Calculated properties

FeRu (space group P4/nmm)
functional: MACE-MPA-0 (machine-learned potential)
elastic constant C44: 172.6 GPa
isotropic Poisson ratio (VRH): 0.258
aggregate compressional wave velocity VP: 6.099 km s⁻¹
polycrystalline transverse sound velocity: 3.482 km s⁻¹
Debye temperature (elastic): 493.0 K

CuZnSn2O6 (space group R3)
functional: MACE-MPA-0 (machine-learned potential)
elastic constant C44: 43.31 GPa
isotropic Poisson ratio (VRH): 0.371
aggregate compressional wave velocity VP: 5.962 km s⁻¹
polycrystalline transverse sound velocity: 2.702 km s⁻¹
Debye temperature (elastic): 400.1 K

Ti2Ta2Co5Ni (space group P4mm)
functional: PET-OMat-S (machine-learned potential)
elastic constant C44: 76.28 GPa
isotropic Poisson ratio (VRH): 0.339
aggregate compressional wave velocity VP: 5.108 km s⁻¹
polycrystalline transverse sound velocity: 2.523 km s⁻¹
Debye temperature (elastic): 356.3 K

CaMg2Sb2 (space group P-3m1)
functional: MACE-MPA-0+D3(BJ) (machine-learned potential)
elastic constant C44: 30.60 GPa
isotropic Poisson ratio (VRH): 0.243
aggregate compressional wave velocity VP: 4.463 km s⁻¹
polycrystalline transverse sound velocity: 2.600 km s⁻¹
Debye temperature (elastic): 284.3 K
measured: longitudinal speed of sound 4.33 km/s (polycrystal), transverse speed of sound 2.716 km/s (polycrystal)

SnSiO4 (space group P-421m)
functional: rigid-ion Morse (force field)
elastic constant C44: 95.30 GPa

Hg6Se5Te (space group P3m1)
functional: Stillinger-Weber (force field)
elastic constant C44: 16.10 GPa
isotropic Poisson ratio (VRH): 0.342
aggregate compressional wave velocity VP: 2.958 km s⁻¹
polycrystalline transverse sound velocity: 1.450 km s⁻¹
Debye temperature (elastic): 157.8 K

Pt8Al2Te (space group P4/mmm)
functional: SevenNet-0 (machine-learned potential)
elastic constant C44: 8.60 GPa

β-MoSi2
functional: MACE-MPA-0 (machine-learned potential)
elastic constant C44: 173.1 GPa
isotropic Poisson ratio (VRH): 0.228
aggregate compressional wave velocity VP: 8.880 km s⁻¹
polycrystalline transverse sound velocity: 5.274 km s⁻¹
Debye temperature (elastic): 730.7 K
measured: MoSi2 (I4/mmm): Poisson's ratio 0.15 (single crystal, ultrasonic pulse echo at room temperature), Debye temperature 759 K (single crystal, from elastic constants, from pulse-echo elastic constants at room temperature)

CuCo2Pd (space group P4mm)
functional: SevenNet-0 (machine-learned potential)
elastic constant C44: 88.56 GPa
isotropic Poisson ratio (VRH): 0.341
aggregate compressional wave velocity VP: 4.719 km s⁻¹
polycrystalline transverse sound velocity: 2.316 km s⁻¹
Debye temperature (elastic): 335.5 K

CsMgCl3 (space group R-3m)
functional: SevenNet-0 (machine-learned potential)
elastic constant C44: 7.76 GPa
isotropic Poisson ratio (VRH): 0.299
aggregate compressional wave velocity VP: 3.246 km s⁻¹
polycrystalline transverse sound velocity: 1.737 km s⁻¹
Debye temperature (elastic): 188.4 K

Zn2Cl3Br (space group P3m1)
functional: PET-OMat-S+D3(BJ) (machine-learned potential)
elastic constant C44: 5.73 GPa

MgAg2Cd (space group Fm-3m)
functional: r2SCAN meta-GGA
elastic constant C44: 55.28 GPa
isotropic Poisson ratio (VRH): 0.361

InGaSb2 (space group P3m1), with the lattice vectors of InAlSb2
functional: PET-OMat-S (machine-learned potential)
elastic constant C44: 17.96 GPa
isotropic Poisson ratio (VRH): 0.274
aggregate compressional wave velocity VP: 3.559 km s⁻¹
polycrystalline transverse sound velocity: 1.985 km s⁻¹
Debye temperature (elastic): 204.5 K

B1 TiC
functional: AM05
elastic constant C44: 177.8 GPa
isotropic Poisson ratio (VRH): 0.210
aggregate compressional wave velocity VP: 10.30 km s⁻¹
polycrystalline transverse sound velocity: 6.240 km s⁻¹
Debye temperature (elastic): 956.3 K
measured: C44 178 GPa (halite, single crystal), Poisson's ratio 0.188 (298 K), longitudinal speed of sound 10.09 km/s (ceramic, 96% dense, pulse-echo ultrasonic), transverse speed of sound 6.1 km/s (ceramic, 96% dense, pulse-echo ultrasonic), Debye temperature 923 K

RbSr2AsI2 (space group P-6m2)
functional: PET-MAD-S 1.6 (machine-learned potential)
elastic constant C44: 13.58 GPa
isotropic Poisson ratio (VRH): 0.309
aggregate compressional wave velocity VP: 2.925 km s⁻¹
polycrystalline transverse sound velocity: 1.536 km s⁻¹
Debye temperature (elastic): 150.3 K

Mg6ZnS7 (space group I-4m2)
functional: MACE-MPA-0 (machine-learned potential)
elastic constant C44: 29.10 GPa

Mo (space group Im-3m)
functional: DFT-LDA
elastic constant C44: 106.3 GPa
isotropic Poisson ratio (VRH): 0.310
aggregate compressional wave velocity VP: 6.571 km s⁻¹
polycrystalline transverse sound velocity: 3.446 km s⁻¹
Debye temperature (elastic): 465.3 K
measured: C44 110 GPa (bcc), Poisson's ratio 0.3, longitudinal speed of sound 6.47 km/s (bcc, polycrystal), transverse speed of sound 3350 m/s (298 K), Debye temperature 460 K (calorimetric, low-temperature specific heat)

rock salt NbN
functional: DFT-LDA
elastic constant C44: 83.14 GPa
isotropic Poisson ratio (VRH): 0.320
aggregate compressional wave velocity VP: 7.962 km s⁻¹
polycrystalline transverse sound velocity: 4.094 km s⁻¹
Debye temperature (elastic): 626.6 K
measured: C44 117 GPa (295 K, neutron scattering), Poisson's ratio 0.26 (sound velocity), Debye temperature 363 K (calorimetric, heat capacity); NbN (hexagonal epsilon-NbN, P63/mmc): longitudinal speed of sound 8.77 km/s (ceramic, 300 K, ultrasonic interferometry), transverse speed of sound 4.91 km/s (ceramic, 300 K, ultrasonic interferometry)

CdZnSSe (space group P3m1)
functional: MACE-MPA-0 (machine-learned potential)
elastic constant C44: 15.33 GPa
isotropic Poisson ratio (VRH): 0.334
aggregate compressional wave velocity VP: 3.866 km s⁻¹
polycrystalline transverse sound velocity: 1.929 km s⁻¹
Debye temperature (elastic): 220.8 K

BaTi2SnO6 (space group P4/mmm)
functional: MACE-MPA-0+D3(BJ) (machine-learned potential)
elastic constant C44: 98.94 GPa

fcc Co
functional: DFT-LDA
remark: doubtful
elastic constant C44: 185.7 GPa
isotropic Poisson ratio (VRH): 0.299
aggregate compressional wave velocity VP: 6.867 km s⁻¹
polycrystalline transverse sound velocity: 3.675 km s⁻¹
Debye temperature (elastic): 566.9 K
measured: C44 92 GPa (298 K), Poisson's ratio 0.337 (β (fcc), 298 K), Debye temperature 410 K (cubic); Co (P63/mmc): longitudinal speed of sound 5.88 km/s (293 K), transverse speed of sound 3000 m/s

Ga2AlP2Sb (space group P3m1), with the lattice vectors of Ga2AlAs2Sb
functional: PET-OMat-S (machine-learned potential)
elastic constant C44: 31.71 GPa
isotropic Poisson ratio (VRH): 0.180
aggregate compressional wave velocity VP: 4.813 km s⁻¹
polycrystalline transverse sound velocity: 3.005 km s⁻¹
Debye temperature (elastic): 333.8 K

AuAgMg2 (space group Fm-3m)
functional: GGA-PBEsol
elastic constant C44: 59.29 GPa
isotropic Poisson ratio (VRH): 0.328

Mo3Co (space group P4/mmm)
functional: EAM (force field)
elastic constant C44: 103.1 GPa
isotropic Poisson ratio (VRH): 0.289
aggregate compressional wave velocity VP: 5.857 km s⁻¹
polycrystalline transverse sound velocity: 3.191 km s⁻¹
Debye temperature (elastic): 430.8 K

Fe3PtNi4 (space group R-3m)
functional: EAM (force field)
elastic constant C44: 49.31 GPa

CuAlGaSe4 (space group I-4)
functional: PET-MAD-S 1.6 (machine-learned potential)
elastic constant C44: 26.06 GPa
isotropic Poisson ratio (VRH): 0.302
aggregate compressional wave velocity VP: 3.725 km s⁻¹
polycrystalline transverse sound velocity: 1.983 km s⁻¹
Debye temperature (elastic): 229.9 K

Na2Ba6BiSbO12 (space group R-3)
functional: SevenNet-l3i5 (machine-learned potential)
elastic constant C44: 35.03 GPa
isotropic Poisson ratio (VRH): 0.287
aggregate compressional wave velocity VP: 4.648 km s⁻¹
polycrystalline transverse sound velocity: 2.540 km s⁻¹
Debye temperature (elastic): 323.9 K

HgCdS2 (space group P3m1)
functional: SevenNet-l3i5+D3(BJ) (machine-learned potential)
elastic constant C44: 10.57 GPa
isotropic Poisson ratio (VRH): 0.399
aggregate compressional wave velocity VP: 3.480 km s⁻¹
polycrystalline transverse sound velocity: 1.426 km s⁻¹
Debye temperature (elastic): 162.8 K

Rb2PdC2 (space group P-3m1), with the lattice vectors of K2PdC2
functional: PET-OMat-S+D3(BJ) (machine-learned potential)
elastic constant C44: 7.90 GPa
isotropic Poisson ratio (VRH): 0.355

Hg5S4Se (space group I-4m2)
functional: Stillinger-Weber (force field)
elastic constant C44: 27.79 GPa
isotropic Poisson ratio (VRH): 0.341
aggregate compressional wave velocity VP: 3.490 km s⁻¹
polycrystalline transverse sound velocity: 1.713 km s⁻¹
Debye temperature (elastic): 194.0 K

Mn2Co4GaSn (space group R-3m)
functional: MACE-MPA-0 (machine-learned potential)
elastic constant C44: 69.79 GPa
isotropic Poisson ratio (VRH): 0.291
aggregate compressional wave velocity VP: 5.564 km s⁻¹
polycrystalline transverse sound velocity: 3.019 km s⁻¹
Debye temperature (elastic): 430.4 K

Ba2LaTi3O9 (space group P-3m1)
functional: PET-OMat-S (machine-learned potential)
elastic constant C44: 88.94 GPa
isotropic Poisson ratio (VRH): 0.264
aggregate compressional wave velocity VP: 6.998 km s⁻¹
polycrystalline transverse sound velocity: 3.960 km s⁻¹
Debye temperature (elastic): 559.3 K